First-principles data

PBEsol gives SnHgS2 (P-4m2) a formation energy from the elements of -0.1 eV per atom.

PBEsol predicts that AlBP2 (P-4m2) (remark: without LO-TO splitting) has a maximum zone-center phonon frequency (no LO-TO splitting) of 666 cm-1.

r²SCAN gives ordered Zr0.75Hf0.25 (Pm-3m) a formation energy from the elements of 0.1 eV per atom.

PBE+D4 gives hawleyite (cadmium sulfide) (+1.2% uniaxial strain along [111]) a calculated lowest direct bandgap of 1.068 eV. As measured, unstrained CdS (sphalerite, F-43m) has a band gap of 2.42 eV (298 K).

PBEsol gives c-boron nitride (+0.5% biaxial strain in the (111) plane) an a-axis lattice constant of 3.618 Å, a density ρ of 3.480 g cm⁻³, a mean nearest-neighbor separation of 1.561 Å, a shortest B nearest-neighbour distance of 1.561 Å, a d_max from B to its first coordination shell of 1.569 Å and an out-of-plane strain ε⊥ for the (111) orientation of -0.079 %. Experimentally, unstrained BN (c-BN, F-43m) has a density of 3.487 g/cm³ (298 K). Experimentally, unstrained BN (zincblende, F-43m) has a = 3.62 Å (298 K).

PET-OMAD-S (machine-learned potential) gives ZrTi2C3 (Immm) a bulk elastic modulus of 241 GPa.

PBEsol gives CaMgS2 (P4/mmm) an electron band mass of 0.33 m_0.

PBE predicts that rock-salt rubidium iodide has a bulk elastic modulus of 9 GPa. As measured, it has a bulk modulus of 11 GPa (B1 (NaCl-type)).

r²SCAN gives beta-brass (CuZn) (Pm-3m) (+2% biaxial strain in the (111) plane) a cell volume per atom of 13 Å³/atom. As measured, unstrained CuZn (Pm-3m) has a volume of 12.77 Å³/atom (diffraction).

PBEsol gives HfSnC2 (P-4m2) a frequency of the lowest Γ-point optical mode (negative values denote imaginary frequencies) of 119.0 cm-1, an average lattice thermal conductivity at 300 K of 60.58 W/(m·K), a phonon thermal conductivity κph in the plane normal to c at 300 K of 68.07 W/(m·K), a c-axis lattice thermal conductivity at 300 K of 45.61 W/(m·K) and a Tr(κL)/3 at 300 K with zero isotopic mass variance of 69.95 W/(m·K).

PBEsol predicts that wurtzite germanium carbide (P63mc) (at 1.5 GPa) has a hole effective mass (harmonic mean over directions) of 0.455 m_0.

PBE predicts that antifluorite magnesium silicide (-1.5% uniaxial strain along [110]) has a cell volume per atom of 21 Å³/atom. In the lab, unstrained Mg2Si (Fm-3m) shows a volume of 21.22 Å³/atom (diffraction).